We ran PBE+U on CsZnVO₄ [Pna2₁, No. 33] and found that its net magnetic moment is 0.00 μB per atom. When barium iron niobate [P4/mmm, No. 123] (-1.5% biaxial strain in the (001) plane) is calculated with DFT-PBE, the net magnetic moment is 0.41 μB per atom. We ran DFT-PBE on HfNbTi₂O₈ [Pmmm, No. 47] (-1% biaxial strain in the (100) plane) and found that its net magnetic moment is 0.03 μB per atom. We ran DFT (LDA) on Pd₅Co₃Ni₂ [Cmmm, No. 65] and found that its net magnetic moment is 0.87 μB per atom. When a 2D sheet of WVTe₄ (on the lattice of WMoTe4) is calculated with DFT-PBEsol, the net magnetic moment is 0.08 μB per atom. We ran DFT-PBEsol on Cr₄CN₃ [Cmmm, No. 65] and found that its net magnetic moment is 0.78 μB per atom. Experimentally, CoPt (P4/mmm) has a net moment of 1.2 μB/atom. We ran RPBE on L10 CoPt and found that its net magnetic moment is 1.16 μB per atom. We ran DFT-HSE06 on Sc₂Os₂O₇ [Fd-3m, No. 227] and found that its net magnetic moment is 0.36 μB per atom. When rhombohedral perovskite lanthanum chromite (+1.5% uniaxial strain along [0001], other dimensions held) is calculated with DFT-PBEsol, the net magnetic moment is 0.00 μB per atom. We ran DFT-PBE on W3Fe3C [Fd-3m] and found that its net magnetic moment is 0.08 μB per atom. Experimentally, CrBr3 (R-3) has a saturation moment per atom of 0.75 μB (extrapolated to 0 K). We ran HSEsol on chromium tribromide [R-3, No. 148] and found that its net magnetic moment is 0.75 μB per atom. When WVO₄ [Pmma, No. 51] (spins ferromagnetic) is calculated with DFT-HSE06, the net magnetic moment is 0.25 μB per atom. We ran PBE+U on Cu₂ZnSnO₄ [P-3m1, No. 164] (-2.4% biaxial strain in the (0001) plane) (remark: doubtful: the smearing may have much effect on the result) and found that its net magnetic moment is 0.00 μB per atom. We ran PBE+U on CdCoAs₂O₇ [C2/c, No. 15] and found that its net magnetic moment is 0.00 μB per atom. When AuInCr4Se8 [F-43m] (on the lattice of AuInCr4S8) is calculated with DFT-PBEsol, the net magnetic moment is 0.84 μB per atom. We ran DFT-PBE on Fe₂Pt₃Pd₃ [Cmmm, No. 65] (at 20 GPa) and found that its net magnetic moment is 1.05 μB per atom. We ran DFT-PBE on Fe₂CoNi [P4/mmm, No. 123] (+0.5% biaxial strain in the (001) plane) and found that its net magnetic moment is 2.02 μB per atom. We ran LDA (VWN) on Fe₂PBr [P4mm, No. 99] (spins ferromagnetic) and found that its net magnetic moment is 1.06 μB per atom. When CdNiO₂ [R-3m, No. 166] (-1.2% biaxial strain in the (0001) plane) is calculated with DFT-PBE, the net magnetic moment is 0.00 μB per atom. We ran DFT-HSE06 on cobalt(II) iodide [C2/m, No. 12] (remark: doubtful: the cell's symmetry or starting geometry may have kept it from a lower structure) and found that its net magnetic moment is 0.00 μB per atom. When VNb₂TaO₈ [P2/m, No. 10] is calculated with DFT-r2SCAN, the net magnetic moment is 0.25 μB per atom. We ran DFT-r2SCAN on vanadium dioxide [Fm-3m, No. 225] (at 6 GPa) and found that its net magnetic moment is 0.33 μB per atom. Experimentally, ZnCr2S4 (Fd-3m) has a saturation moment per atom of 0.8571 μB (single crystal, in a saturating field, 1.5 K, pulsed-field magnetisation). When kalininite (zinc thiochromite) (spins alternating (001) planes) is calculated with DFT-PBE, the net magnetic moment is 0.00 μB per atom. When Co₂ReGa [Fm-3m, No. 225] is calculated with DFT (LDA), the net magnetic moment is 0.52 μB per atom.